Formula	Symmetry	System	Functional	Calculated E_g (direct) [eV]	experiment
HfSi2O6	C222	-	HSE06@PBE	6.899	-
ordered W0.5Mo0.5S2	#164	-	r2SCAN+D3(BJ)	1.566	W0.5Mo0.5S2 (alloy, P63/mmc): smallest direct gap 1.92 eV (80 K, reflectance)
Na2AgBi3S6	#12	+0.5% biaxial strain parallel to (001)	DFT-LDA	1.206	-
SiCO4	#3	biaxially strained by +4.5% in the (001) plane, cell otherwise fixed	GGA-PBEsol	5.827	-